Calculated properties

N2 O1 Zr2 [No. 139] by DD-r2SCANH → computed band gap E_g 3.3 eV
ordered Mg0.5Zn0.5Te [No. 31] by DFT-HSE06 → computed band gap E_g 2.6 eV
Ag1 Li1 Te1 [No. 62], on the lattice of NaLiTe by DFT-r2SCAN → computed band gap E_g 1.2 eV
Si2GeSn [Cm], -1.5% uniaxial strain along [010] by HSE12s → computed band gap E_g 0.4 eV
Ge2N2O [Cmc21] by r2SCAN+D3(BJ) → computed band gap E_g 3.4 eV
Au1 V1 [No. 129], at 8 GPa by r2SCAN+SOC → computed band gap E_g 0.0 eV
Br2 H1 La1 [No. 160], on the lattice of LaHCl2 by r2SCAN+D3(BJ) → computed band gap E_g 4.0 eV
Ca2CdO3 [P-3m1] by GW (G₀W₀@r2SCAN) → computed band gap E_g 4.1 eV
Cl1 F1 H1 Na1 [No. 31] by DFT-PBEsol → computed band gap E_g 4.8 eV
Co1 Ru2 W1 [No. 123] by DFT (LDA) → computed band gap E_g 0.0 eV
Cu2 Hf2 Pd1 [No. 139] by PBEsol+DMFT → computed band gap E_g 0.0 eV
C1 Ga1 Ta1 Ti1 [No. 164], on the lattice of HfTaGaC by DFT-HSE06 → computed band gap E_g 0.0 eV
Hg3ZnSTe3 [R3m], +1.2% biaxial strain in the (11-20) plane by HISS → computed band gap E_g 0.7 eV
In1 Y2 Zn1 [No. 123], -2.4% uniaxial strain along [001] by HISS → computed band gap E_g 0.0 eV
Cu3AsS4 [Pmn21], +1% biaxial strain in the (100) plane by BEEF-vdW → computed band gap E_g 0.0 eV; vs experimental value: unstrained Cu3AsS4 (Pmn21): band gap = 1.24 eV
Al2 Se4 Te1 [No. 87], at 0.5 GPa by DD-PBE0 → computed band gap E_g 2.1 eV
CsClF6 [R-3m], +2% uniaxial strain along [11-20] by DFT-HSE06 → computed band gap E_g 4.6 eV
Ag1 Cu1 Hg1 S4 Sn1 [No. 82] by DFT-r2SCAN (remark: doubtful: the gap is so narrow that the bands may be crossed or inverted) → computed band gap E_g 0.0 eV
Hf1 O3 Sr1 [No. 167], on the lattice of SrTiO3 by DFT-r2SCAN → computed band gap E_g 5.1 eV; vs experimental value: unstrained Hf1 O3 Sr1 (cubic perovskite, Pm-3m): band gap = 6.1 eV
HfNi [Cmcm], on the lattice of HfPd by DFT-HSE06 → computed band gap E_g 0.0 eV
Ba4 Bi4 In1 Tl3 [No. 8] by DFT-HSE06 → computed band gap E_g 0.9 eV
ordered AlP0.8As0.2 [No. 119], at 4 GPa by DFT-HSE06 → computed band gap E_g 2.1 eV
1T-SnS2, -4.5% biaxial strain in the (0001) plane, other dimensions held by rev-vdW-DF2 → computed band gap E_g 1.1 eV; vs experimental value: SnS2 (P-3m1): band gap = 2.22 eV (single crystal, n-type, grown by chlorine vapor transport)
Br1 Cl1 H2 K4 [No. 10], -3% biaxial strain in the (001) plane by DD-RSH-CAM → computed band gap E_g 6.6 eV